formula	symmetry	functional	average volume per atom [Å³ per atom]	lab value
AgCdAlTe₃	I4̄2d	r2SCAN	32	-
Rh₂VSn	I4/mmm	r2SCAN	15	volume = 15.04 Å³/atom (diffraction)
Al₄Ge₂O₈(OH)F₃	Pc	r2SCAN	10	-
CsSmZnTe₃	Cmcm	r²SCAN+rVV10	36	volume = 36.31 Å³/atom (153 K, diffraction)
TbCdSn₂	P4/mmm	r2SCAN	25	-
PdPt₂Sb₂	R3̄m	r²SCAN+rVV10	20	-
Al₃O₃N	R3̄m	r2SCAN	9	-
KBaPS₄	Pnma	r²SCAN+rVV10	27	volume = 28.05 Å³/atom (diffraction)